First-principles data

optB86b-vdW predicts that the (111) surface of L12 Cu3Au in Pm-3m (6.4 Å film) (remark: doubtful: the k-mesh, or the interpolation on it, may be too coarse) has a workfunction of 5.12 eV.

revPBE gives the (100) surface of LaFeSi in P4/nmm (16.2 Å film) (remark: doubtful) a workfunction of 3.05 eV. Measurements on LaFeSi (P4/nmm) find a work function of 3.2 eV (powder).

DFT (PBE) gives the (001) surface of ZrGeO4 in I41/a (10.5 Å film) an EA of 3.56 eV.

rSCAN predicts that a 2D form of rhombohedral MoSeTe in R3m (layer number N = 1) (remark: doubtful) has an E_vac − E_VBM of 5.73 eV.